PBE run on ordered Hf0.2Zr0.8N (space group I4/m), (100) in-plane biaxial strain of +3.6%, no out-of-plane cell relaxation finished: DOS within ~0.2 eV of EF = 0.359 states/eV per atom, strain energy = 52.62 meV per atom, direction-averaged in-plane stress σip (positive for tension) = 18.01 GPa
r²SCAN run on ordered PtRuGe0.5Si1.5 (space group Pm), -1.5% isotropic strain within the (001) plane (remark: doubtful) finished: DOS within ~0.2 eV of EF = 0.052 states/eV per atom
optB86b-vdW run on Sc4Al3Ru (space group Im-3m) finished: DOS within ~0.2 eV of EF = 0.608 states/eV per atom, shear modulus (VRH average) = 56.56 GPa, E_Hill = 142.2 GPa, elastic stiffness coefficient c11 = 131.8 GPa, elastic stiffness coefficient c12 = 80.45 GPa, elastic stiffness coefficient c44 = 95.25 GPa
PBE run on PdFe (space group Pm-3m) (remark: not the ground state) finished: DOS within ~0.2 eV of EF = 1.415 states/eV per atom, mean Fermi speed = 2.768 10⁵ m/s, spin polarisation near the Fermi level = -84.64 %, elastic stiffness coefficient c11 = 118.7 GPa, elastic stiffness coefficient c12 = 176.3 GPa, elastic stiffness coefficient c44 = 65.17 GPa
WC run on L10 NiFe finished: DOS within ~0.2 eV of EF = 0.643 states/eV per atom, mean Fermi speed = 4.538 10⁵ m/s, spin polarisation near the Fermi level = -24.98 %, maximum local spin moment = 2.519 Bohr magnetons [experiment: NiFe (alloy, Fm-3m): ordered moment = 2.6 μB (for Fe, neutron diffuse scattering)]
LDA run on InVSe4 (space group P2/m), +4.5% [001]/[010] shear strain finished: DOS within ~0.2 eV of EF = 0.576 states/eV per atom, maximum local spin moment = 0.000 Bohr magnetons
PBE run on Sr2FeOsO6 (space group Fm-3m), +3% isotropic strain within the (111) plane (remark: doubtful) finished: DOS within ~0.2 eV of EF = 0.547 states/eV per atom, strain energy = 16.03 meV per atom, direction-averaged in-plane stress σip (positive for tension) = 7.076 GPa
PBEsol run on IrAl6 (space group I4/mmm) finished: DOS within ~0.2 eV of EF = 0.341 states/eV per atom
LDA run on WNbS4 (space group P-6m2) finished: DOS within ~0.2 eV of EF = 0.424 states/eV per atom
PBEsol run on epsilon-NbN (space group P63/mmc), started as P63/mmc (form 1) finished: DOS within ~0.2 eV of EF = 0.581 states/eV per atom
PBEsol run on half-Heusler MgAuSn finished: DOS within ~0.2 eV of EF = 0.342 states/eV per atom, mean Fermi speed = 10.00 10⁵ m/s
PBEsol run on rocksalt SnAs (space group Fm-3m), +2.4% [110]/[001] shear strain (remark: doubtful) finished: DOS within ~0.2 eV of EF = 0.332 states/eV per atom